First-principles data

Q: What does r2SCAN give for PbCd2ZnSe4 (space group #1) (remark: doubtful)?
A: The electron band mass is 0.30 mₑ.

Q: What does AM05 give for BiTlF6 (space group R-3)?
A: The electron band mass is 0.83 mₑ.

Task: estimate the HSE06+D3(BJ) result for C6H8S4 (space group P1) (at 4 GPa).
Answer: electron band mass 2.73 mₑ

Q: What does r2SCAN give for RbY2TlSe4 (space group #187) (+2% (11-20) biaxial strain, out-of-plane dimension fixed) (remark: doubtful)?
A: The electron band mass is 0.78 mₑ.

Task: estimate the GFN1-xTB (tight binding) result for β-Si3N4 (uniaxial [0001] strain of -2.4%, laterally clamped).
Answer: electron band mass 1.19 mₑ
As measured, Si3N4 (amorphous) has an electron mass of 0.5 m_e (film, approximate value).

Q: What does PBEsol+D3(BJ) give for BTe3O3F15 (space group #176) (+1.5% (0001) biaxial strain)?
A: The electron band mass is 1.83 mₑ.

Q: What does LDA give for C18H10Cl2O2S2 (space group #2) (uniaxial strain ∥ [100]: -2.4%) (remark: doubtful)?
A: The electron band mass is 7.31 mₑ.

Task: estimate the PBEsol result for NaLaSn2O6 (space group #123).
Answer: electron band mass 0.22 mₑ

Q: What does GAM give for ordered PbSe0.4S0.4Te0.2 (space group #71) (remark: doubtful)?
A: The electron band mass is 0.18 mₑ.

Q: What does WC give for α-AgGaO2 (space group R-3m) (+1.6% uniaxial strain along [0001], other dimensions held)?
A: The electron band mass is 0.29 mₑ.

Q: What does PBEsol give for NaBiTi2O6 (space group C2/m)?
A: The electron band mass is 1.51 mₑ.

Q: What does rVV10 give for C10H2F4O2Se (space group P-1)?
A: The electron band mass is 1.07 mₑ.

Task: estimate the PBEsol result for WO3 (space group #113) (remark: doubtful).
Answer: electron band mass 0.33 mₑ
Experimentally, WO3 (P21/c) has an electron mass of 0.9 m_e (298 K, approximate value).

Task: estimate the r2SCAN+D3(BJ) result for C20H17ClN2O4 (space group #1) (under an applied pressure of 4 GPa) (remark: doubtful).
Answer: electron band mass 4.64 mₑ

Q: What does vdW-DF give for HfSn2SSe5 (space group #156) (remark: doubtful: the differences between the cells may be largely numerical noise or rounding)?
A: The electron band mass is 0.41 mₑ.

Task: estimate the LDA result for MgGa2Se4 (space group #111) (keeping the MgIn2Se4 lattice).
Answer: electron band mass 0.11 mₑ

Q: What does TASK give for Ga2Al2NP3 (space group #8) (+1% (100) biaxial strain)?
A: The electron band mass is 0.33 mₑ.

Task: estimate the TASK result for wurtzite ZnTe (space group P63mc) (-1.6% biaxial strain in the (10-10) plane).
Answer: electron band mass 0.22 mₑ
In the lab, unstrained ZnTe (F-43m) shows an electron mass of 0.13 m_e.

Q: What does LDA give for Cs2SrS2O8 (space group #166)?
A: The electron band mass is 0.44 mₑ.

Q: What does rev-vdW-DF2 give for SbSe2 (space group #12) (keeping the AsSe2 lattice) (remark: doubtful: it relaxed to a cell whose proportions differ from the given one's by over 8%)?
A: The electron band mass is 0.22 mₑ.

Task: estimate the LDA result for defect chalcopyrite CdAl2Se4.
Answer: electron band mass 0.18 mₑ

Q: What does GLLB-SC give for Nb2MoO8 (space group Cmm2) (at 2.5 GPa) (remark: doubtful: the result may have an error that comes from the set-up or the analysis)?
A: The electron band mass is 1.96 mₑ.

Q: What does SCAN give for BaSiO3 (space group R-3m) (+1.5% biaxial strain in the (0001) plane, other dimensions held)?
A: The electron band mass is 0.41 mₑ.

Task: estimate the r2SCAN+rVV10 result for C4H11NO2Te (space group #31).
Answer: electron band mass 0.97 mₑ

Q: What does rev-vdW-DF2 give for orthorhombic GeS?
A: The electron band mass is 0.26 mₑ.

Q: What does TASK give for Li2SrNb2O7 (space group I4/mmm)?
A: The electron band mass is 0.47 mₑ.

Task: estimate the r2SCAN result for PbNi2F6 (space group #162) (remark: doubtful).
Answer: electron band mass 2.33 mₑ

Task: estimate the MS2 result for Al4CN2Se (space group #121).
Answer: electron band mass 0.22 mₑ

Q: What does mBJ give for BeHg2Te3 (space group #36)?
A: The electron band mass is 0.11 mₑ.

Task: estimate the optB88-vdW result for anatase TiO2 (space group I41/amd) (+1.12% shear strain between [001] and [100]).
Answer: electron band mass 0.59 mₑ
In experiments on unstrained TiO2 (anatase, I41/amd), the electron mass is 1 m_e (single crystal).

Task: estimate the TASK result for Al2WO6 (space group #162).
Answer: electron band mass 2.07 mₑ

Task: estimate the PBEsol result for Cd2HgS2Se (space group Imm2) (remark: doubtful: the gap is so narrow that the bands may be inverted).
Answer: electron band mass 0.03 mₑ